First-principles data

- B3 BeSe: GGA-PBEsol bulk modulus B 80 GPa; vs lab value: bulk modulus 92 GPa (zincblende)
- monoclinic Pt3 Si8 Ti5 in Pm: PET-OMAD-S (machine-learned potential) bulk modulus B 142 GPa
- rock salt ZrN: RPBE+SOC bulk modulus B 238 GPa; vs lab value: bulk modulus 248 GPa
- rock salt SnS, on the lattice of SnSe: vdW-DF-cx bulk modulus B 36 GPa; vs lab value: unstrained SnS (Pnma): bulk modulus 38.68 GPa (polycrystal, 97% dense, ultrasonic speeds)